First-principles data

Q: What does r²SCAN give for Zn4KP2As (P4/mmm, No. 123)?
A: The volume is 20.7 Å³/atom.

Q: What does r²SCAN give for ordered Ca0.5Sr0.5F (R-3m, No. 166)?
A: The volume is 22.3 Å³/atom.

Task: estimate the PET-OMAD-S (machine-learned potential) result for chalcopyrite-type BeSiP2.
Answer: volume 16.5 Å³/atom

Task: estimate the PBEsol result for Nb5V2 (R-3m, No. 166).
Answer: volume 16.3 Å³/atom

Task: estimate the r2SCAN+D4 result for Ca2Sr6N4Se (R3m, No. 160) (+0.8% biaxial strain in the (0001) plane).
Answer: volume 26.8 Å³/atom

Q: What does PET-MAD-S 1.6 (machine-learned potential) give for Pb2HgMgP4 (I-4, No. 82)?
A: The volume is 26.8 Å³/atom.

Experimentally, MnNi3 (Pm-3m) has a volume of 11.60 Å³/atom (diffraction).
Q: What does PBEsol give for L12 MnNi3 (Pm-3m, No. 221)?
A: The volume is 10.8 Å³/atom.

Q: What does r2SCAN+SOC give for AlRh (P213, No. 198)?
A: The volume is 13.7 Å³/atom.

Task: estimate the PET-MAD-S 1.6 (machine-learned potential) result for ZrTiW2Si2 (P4mm).
Answer: volume 16.4 Å³/atom

Task: estimate the r²SCAN result for TaNa3S4 (P-43m, No. 215).
Answer: volume 40.9 Å³/atom

Task: estimate the LDA result for In2CO (I-42d, No. 122).
Answer: volume 15.9 Å³/atom

Q: What does PBEsol give for Al4In2P3Sb3 (P3m1, No. 156) (-3% biaxial strain in the (11-20) plane)?
A: The volume is 25.3 Å³/atom.

Q: What does WC give for MgB2C2 (Pnnm, No. 58) (at 5 GPa)?
A: The volume is 8.8 Å³/atom.

Q: What does rVV10 give for V2CSe2 (R-3m)?
A: The volume is 15.6 Å³/atom.

Task: estimate the HSE06 result for Ga3AlN3P (Cm, No. 8).
Answer: volume 13.2 Å³/atom

Task: estimate the HSE06 result for Hf2Ge2SeS (P4mm, No. 99).
Answer: volume 18.0 Å³/atom

Q: What does r²SCAN give for GaInAg2Br4I4 (P1, No. 1)?
A: The volume is 38.7 Å³/atom.

As measured, Nb (Im-3m) has a volume of 17.98 Å³/atom (diffraction).
Task: estimate the r²SCAN result for Nb (Fddd, No. 70).
Answer: volume 18.3 Å³/atom

Q: What does HISS give for TaIrNiAl (R3m)?
A: The volume is 14.1 Å³/atom.

Task: estimate the PBEsol+D3(BJ)-ATM result for ScInS2 (P63/mmc) (-3% biaxial strain in the (0001) plane).
Answer: volume 19.6 Å³/atom

Task: estimate the vdW-DF-cx result for AlPtF6 (C2/m, No. 12).
Answer: volume 12.4 Å³/atom

Q: What does LDA+U give for Ce2O2Se (P-3m1, No. 164)?
A: The volume is 19.2 Å³/atom.

Task: estimate the PBEsol result for TiSi2C3 (I-4m2, No. 119) (-0.75% uniaxial strain along [001]).
Answer: volume 11.1 Å³/atom

Q: What does PBEsol give for HgNaCs2F6 (Fm-3m, No. 225) (at 4 GPa)?
A: The volume is 16.5 Å³/atom.

Q: What does LDA give for Mo3SSe4Te (Cm, No. 8) (-1.2% biaxial strain in the (100) plane)?
A: The volume is 19.9 Å³/atom.

Task: estimate the PET-OMAD-S+D3(BJ) (machine-learned potential) result for Ag2CaTe2 (P-3m1, No. 164).
Answer: volume 25.0 Å³/atom

Task: estimate the PBEsol result for AgCu2 (P4/nmm, No. 129).
Answer: volume 13.7 Å³/atom

Task: estimate the SevenNet-0 (machine-learned potential) result for Fe5Hf (Cmmm, No. 65) (remark: doubtful: it relaxed to a cell whose proportions differ from the given one's by over 8%).
Answer: volume 12.9 Å³/atom

Task: estimate the N12 result for ordered Ta0.25Nb0.75B (Cm, No. 8).
Answer: volume 11.3 Å³/atom

Q: What does PBEsol give for CuAuSc (P4/mmm, No. 123)?
A: The volume is 16.2 Å³/atom.

Task: estimate the r²SCAN result for NaRbCsP (P63mc, No. 186).
Answer: volume 36.5 Å³/atom

In the lab, unstrained SnPtLa (Pnma) shows a volume of 23.63 Å³/atom (diffraction).
Q: What does PBEsol give for SnPtLa (P-6m2, No. 187) (-1.2% biaxial strain in the (11-20) plane)?
A: The volume is 23.8 Å³/atom.